Simulation summary

| Formula | Symmetry | Case | Method | Remark | Average volume per atom [Å³ per atom] | measured |
|---|---|---|---|---|---|---|
| A15 Mo3Pt | Pm-3n | - | EAM (force field) | - | 16.0 | volume = 15.50 Å³/atom (diffraction) |
| Cs2RuCl6 | Fm-3m | - | GGA-PBEsol | - | 28.5 | - |
| SiSn | I4̄m2 | - | r²SCAN | - | 21.5 | - |
| Sc2In3AlN6 | Pmm2 | - | GGA-PBEsol | - | 11.5 | - |
| Sn (elemental tin) | Pm3̄m | - | GGA-PBE | - | 29.4 | Sn (I41/amd): volume = 27.06 Å³/atom (298 K, diffraction) |
| W₃MoO₁₂ | P4 | (001) in-plane biaxial strain of +2% | PET-OMAD-S (machine-learned potential) | - | 14.0 | - |
| Nb₂VN₃ | P6̄m2 | at 8 GPa | PET-OMAD-S (machine-learned potential) | - | 9.7 | - |
| ZrPtS4 | P2/m | -1.5% uniaxial strain along [010] | PBE+D3(BJ) | - | 19.5 | - |
| Sc₂In₂AlGaN₆ | Pm | (010) in-plane biaxial strain of -1% | PET-MAD-S 1.6 (machine-learned potential) | - | 10.7 | - |
| Mg2SSe | P3m1 | - | r²SCAN | - | 24.3 | - |
| Hg₂Sb₂Te₅ | P3m1 | P3m1-ordered, unlike-pair fraction 29% | PET-MAD-S 1.6 (machine-learned potential) | - | 31.1 | - |
| TaSiCSn | P3m1 | at 15 GPa | WC | - | 15.2 | - |
| GeSiO₄ | C2/m | at 6 GPa | MACE-MPA-0 (machine-learned potential) | - | 8.7 | - |
| epsilon-iron monosilicide | P2₁3 | (001) in-plane biaxial strain of -0.8% | r²SCAN | - | 10.6 | - |
| PbSnSeTe | P4/mmm | (001) in-plane biaxial strain of -1.5% | GGA-PBEsol | - | 29.2 | - |
| AuBiH₄ | Cmmm | at 4 GPa | optB88-vdW | doubtful: it relaxed to a cell whose proportions differ from the given one's by over 8% | 12.4 | - |
| zinc-blende InP | F-43m | +1% biaxial strain in the (001) plane | GGA-PBE | - | 26.7 | unstrained InP (F-43m): volume = 25.27 Å³/atom (diffraction) |
| Al₃P₂As | Imm2 | - | GGA-PBEsol | - | 21.2 | - |
| RuS₂ (ruthenium disulphide) | Pnnm | - | GGA-PBE | - | 15.7 | RuS2 (Pa-3): volume = 14.72 Å³/atom (diffraction) |
| TiCoNi2Al2 | Amm2 | - | MS2 | - | 12.3 | - |
| β-Si3N4 | P63/m | - | SevenNet-0 (machine-learned potential) | - | 10.6 | volume = 10.39 Å³/atom (150 K, diffraction) |
| NaCl-type lanthanum monoarsenide | - | - | rSCAN | - | 29.8 | volume = 28.72 Å³/atom (diffraction) |
| ZnGe₂HfO₅ | P3m1 | - | r2SCAN+rVV10 | - | 14.8 | - |
| zinc-blende ZnS | F4̄3m | - | r²SCAN | - | 19.5 | volume = 19.78 Å³/atom (diffraction) |
| Sn2STe | Pm | -0.75% biaxial strain in the (010) plane | PET-OMAD-S (machine-learned potential) | - | 28.8 | - |
| Pb7S4Se3 | R-3m | +2.25% uniaxial strain along [0001] | PET-OMat-S (machine-learned potential) | - | 28.5 | - |
| MgCd₃Zn₃Se₇ | R3m | - | PET-OMAD-S (machine-learned potential) | - | 25.3 | - |
| Nb2W3C2N3 | Pm | +3% biaxial strain in the (010) plane | LDA | - | 10.8 | - |
| Ag₃Zn₃Ga₂ | P6̄m2 | - | MACE-MPA-0 (machine-learned potential) | - | 16.6 | - |
| Fe₃CoNi₈ | Pmmm | (100) in-plane biaxial strain of -1.5% | EAM (force field) | - | 11.0 | - |
| cubic perovskite CsCdBr3 | Pm-3m | - | GGA-PBEsol | - | 32.9 | volume = 30.28 Å³/atom (diffraction) |
| NbP | I41md | +1.5% biaxial strain in the (110) plane | SevenNet-0 (machine-learned potential) | - | 16.5 | - |